{"compound": "FeB-type HfSi (100) surface", "system": "thickness t = 6.8 Å", "method": "WC", "electronic DOS in a window of about ±0.2 eV centered on the Fermi energy [states/eV per atom]": 0.466}
{"compound": "Al2AsSb", "space_group": "R3m", "system": "(11-20) surface, 10.5 Å film", "method": "PBE0@PBE", "ionisation energy [eV]": 5.7}
{"compound": "monoclinic GeHf₃Sn₂N₈", "space_group": "Pm", "method": "PET-OMat-S+D3(BJ) (machine-learned potential)", "E_form [eV/atom]": -0.8}
{"compound": "orthorhombic TiTa₂Si₆ (001) surface", "space_group": "C222", "system": "thickness t = 19.8 Å", "method": "WC", "remark": "doubtful: it includes the strain energy of another functional's geometry", "surface energy per unit area [J/m^2]": 2.7}
{"compound": "SrCaPCl", "space_group": "P4/mmm", "system": "(110) surface, 6.1 Å film", "method": "r²SCAN", "mean nearest-neighbour distance [Å]": 2.879, "vertical distance between the film's topmost and bottommost nuclei [Å]": 3.334, "closest atom–atom distance [Å]": 2.879}
{"compound": "2H delafossite CuAlO₂ (112̄0) surface", "system": "thickness t = 7.2 Å", "method": "HSE", "calculated bandgap [eV]": 2.9}
{"compound": "monoclinic TiIrSi₂ (010) surface", "space_group": "P2₁/m", "system": "thickness t = 8.0 Å", "method": "r²SCAN", "WF [eV]": 4.9}
{"compound": "tetragonal SrAuSi₃ (100) surface", "space_group": "I4mm", "system": "thickness t = 6.6 Å", "method": "r²SCAN", "surface energy per unit area [J/m^2]": 0.8}
{"compound": "trigonal ordered In₀.₅Al₀.₅N", "space_group": "P3m1", "method": "GGA-PBEsol", "a-axis length [Å]": 3.307, "c [Å]": 5.449}
{"compound": "LiAlO2", "space_group": "P41212", "system": "(001) surface, 9.4 Å film", "method": "GGA-PBE", "CBM depth below vacuum [eV]": 2.5}
{"compound": "monoclinic ordered Sb₂Se₀.₅S₂.₅", "space_group": "Cm", "system": "ultrathin sheet, 2L", "method": "PBE+D3", "calculated bandgap [eV]": 0.4}
{"compound": "cubic ZrB₁₂", "space_group": "Fm3̄m", "method": "GGA-PBEsol", "V/N [Å^3/atom]": 8, "measured": "volume 7.81 Å³/atom (140 K, diffraction)"}
{"compound": "orthorhombic Li₂Mg₂BiAs", "space_group": "Pmm2", "system": "neutral Mg monovacancy (V_Mg) (11-fold site), 36-atom supercell, referenced to the pure elements", "method": "MACE-MPA-0 (machine-learned potential)", "energy of formation [eV]": 1.1}
{"compound": "tetragonal CdTeMoO₆", "space_group": "P4̄2₁m", "system": "ultrathin sheet, 1L nanosheet", "method": "PBE+D3(BJ)", "remark": "doubtful", "direction-averaged hole mass m_h (harmonic mean) [m_0]": 7.980}
{"compound": "orthorhombic WCSe", "space_group": "Pmn2₁", "system": "ultrathin sheet, 1L nanosheet", "method": "PBE+D3(BJ)", "cleavage energy [J/m^2]": 0.8}
{"compound": "alpha-Si3N4", "space_group": "P31c", "system": "neutral N vacancy (site 2 of 4), 28-atom cell, Si-rich", "method": "GGA-PBE", "remark": "doubtful: it includes the strain energy of another functional's geometry", "energy of formation [eV]": 3.5}
{"compound": "monoclinic Nb₂W₂CN₃", "space_group": "Pm", "system": "neutral H interstitial (Hᵢ), 24-atom supercell, referenced to the pure elements", "method": "r²SCAN", "energy of formation [eV]": 1.4}
{"compound": "monoclinic CsRbLu₂Se₄", "space_group": "C2/m", "method": "GGA-PBE", "V/N [Å^3/atom]": 31}
{"compound": "AlAs (110) surface", "system": "thickness t = 8.1 Å", "method": "GGA-PBEsol", "remark": "doubtful: it includes the strain energy of another functional's geometry", "surface energy per unit area [J/m^2]": 0.8}
{"compound": "rhombohedral PbSiS₃", "space_group": "R3c", "method": "GGA-PBEsol", "c44 [GPa]": 2.83}
{"compound": "L10 PdAu (110) surface", "space_group": "P4/mmm", "system": "thickness t = 12.0 Å", "method": "GGA-PBE", "remark": "doubtful: it includes the strain energy of another functional's geometry", "surface energy per unit area [J/m^2]": 1.2}
{"compound": "monoclinic ordered Hf₀.₅Ti₀.₅O₂ (010) surface", "space_group": "Pc", "system": "thickness t = 15.8 Å", "method": "LAK", "CBM depth below vacuum [eV]": 4.7}
{"compound": "ThTe2I2", "space_group": "C2/m", "system": "sheet, 2 layers", "method": "r2SCAN+rVV10", "calculated smallest direct gap [eV]": 1.396}
{"compound": "MgZn2Si3N6", "space_group": "Cm", "method": "PBE+D3(BJ)", "E_form [eV/atom]": -0.7}